Simulation summary

r²SCAN predicts that BaY2S4 [Pnma] has a computed band gap of 2.18 eV.

BSE on r2SCAN predicts that monoclinic SrBiO3 (element: O, site: O3) has a depth of the O K edge's first peak under the conduction band by the Bethe-Salpeter equation of 0.5 eV and a linear dichroism of the O K edge of 3.73 Mb.

r2SCAN+rVV10 predicts that Sb5Se5S2 [P-3m1, No. 164] has a net moment of 0.00 μB/atom.

r2SCAN+U predicts that Y3VO6 (yttrium vanadium oxide) [Ia-3, No. 206] (remark: without LO-TO splitting) has a top optical phonon of 605 cm-1.

r2SCAN+rVV10 gives ScGeTe3 [P21/m, No. 11] an energy of formation of -0.68 eV/atom.

r2SCAN+rVV10 gives zircon-type YAsO4 [I41/amd] a bulk modulus of 145 GPa. Experiment gives YAsO4 (I41/amd) a bulk modulus of 142 GPa (zircon, powder, 300 K, high-pressure XRD).

r²SCAN predicts that Li2Ni5Si (lithium nickel silicide) [Pbam, No. 55] has a density of 6.71 g/cm³, an energy above competing phases of 52 meV/atom, a cohesive energy of 4.07 eV/atom and a states at Fermi level of 0.62 per eV per atom.

r²SCAN predicts that the (001) facet of Rh2ZrSi (rhodium zirconium silicide) [Pnma, No. 62] has a surface energy of 2.14 J/m2.